Calculated properties

Crystal, Symmetry, Theory, Volume [Å³ per atom], measured
InAlN2, P3m1, DFT (PBEsol), 13, -
hcp Fe, P63/mmc, PET-MAD-S 1.6 (machine-learned potential), 10, "Fe (Im-3m): volume 11.77 Å³/atom (300 K, diffraction)"
ferroelectric lithium tantalate, -, SevenNet-0 (machine-learned potential), 11, volume 10.56 Å³/atom (diffraction)
ordered In0.5Al1.5O3, "R3, #146", DFT (PBE), 10, -
In2GaPAs2, P3m1, DFT (PBE), 27, -
orthorhombic tridymite (silica), "C222_1, #20", Tersoff (force field), 16, volume 15.08 Å³/atom (diffraction)
silicon ditelluride, "I-42d, #122", DFT (PBE), 35, -
GeSi2N4, "Pm, #6", MACE-MPA-0 (machine-learned potential), 11, -
Ag2TaSbO6, R-3, MACE-MPA-0 (machine-learned potential), 13, -
ZrNbC2, "R-3m, #166", PET-MAD-S 1.6 (machine-learned potential), 12, -
MnFe3, "P-6m2, #187", MEAM (force field), 12, -
WSTe, P63mc, PBE+D3(BJ), 20, -
zinc-blende InSb, F-43m, DFT (r2SCAN), 35, volume 33.85 Å³/atom (diffraction)
In10AlGaN12, "I-42m, #121", SCAN, 15, -
TaMo, Cmmm, DFT (PBEsol), 16, -
HfZr2N3, Immm, DFT (PBEsol), 12, -